DFT results

When cubic strontium stannate in #221 is calculated with GLLB-SC, the CBM effective mass is 0.26 m_0.
When O3-type sodium chromium disulfide in #166 is calculated with r²SCAN (remark: without LO-TO splitting), the ω_max(Γ) is 343 cm-1.
We ran SevenNet-0 (machine-learned potential) on tetragonal PbHfSr2O6 in #123 and found that its average volume per atom is 15 Å^3/atom.
When rhombohedral Ga7Te10 in #155 ((0001) in-plane biaxial strain of +2%) is calculated with PBE, the average volume per atom is 35 Å^3/atom. As measured, unstrained Ga7Te10 (R32) has a volume of 31.10 Å³/atom (diffraction).
We ran r²SCAN on monoclinic Al5GaP6 in #8 (-1.6% strain applied along the [010] axis) and found that its calculated energy gap is 1.8 eV.
When hexagonal In2AuAgO4 in #187 is calculated with MACE-MPA-0 (machine-learned potential), the ΔHf is -1.2 eV per atom.
When monoclinic SnInNi in #8 is calculated with PBEsol, the ΔHf is -0.1 eV per atom.
We ran LAK on trigonal W3Ti2HfN6 in #156 and found that its density of electronic states g(E) within roughly 0.4 eV on either side of the Fermi level is 0.353 states/eV per atom.
We ran HSE06@PBE on cubic gallium(III) nitride ((110) in-plane biaxial strain of +2%) and found that its calculated energy gap is 2.6 eV. As measured, unstrained GaN (zinc blende, F-43m) has a band gap of 3.28 eV (direct).
When AuAl2Bi2 in C2/c (+0.5% uniaxial strain along [001]) is calculated with MACE-MPA-0 (machine-learned potential), the energy difference ΔE with respect to the unstrained lattice is 0.056 meV/atom and the uniaxial stress (tension positive) is 0.150 GPa.
When rhombohedral NbLi2AsO6 in #148 (at the lattice parameters of Li2NbSbO6) is calculated with HSE06@PBE, the calculated direct band gap is 3.701 eV.
When hexagonal CoInSrO4 in #174 is calculated with PBE+U, the largest local magnetic moment (spin contribution) is 3.060 Bohr magnetons.
We ran PBEsol on monoclinic ordered Zr0.5Ti0.5O2 in #13 ((001) in-plane biaxial strain of -2.4%) and found that its energy difference ΔE with respect to the unstrained lattice is 12.22 meV/atom and its average in-plane stress (σxx + σyy)/2 (tensile > 0) is -6.191 GPa.
We ran r²SCAN on Na2YTe2F in Cmmm and found that its ΔHf is -1.9 eV per atom.
We ran r²SCAN on orthorhombic CdTaScAs in #59 (at the lattice parameters of ScTaZnAs) and found that its average nearest-neighbor distance is 2.550 Å and its mean distance d_avg of the 6 nearest atoms from the Cd site is 2.783 Å.
When trigonal HfWS3Se in #156 is calculated with r²SCAN+D3(BJ), the average volume per atom is 20 Å^3/atom.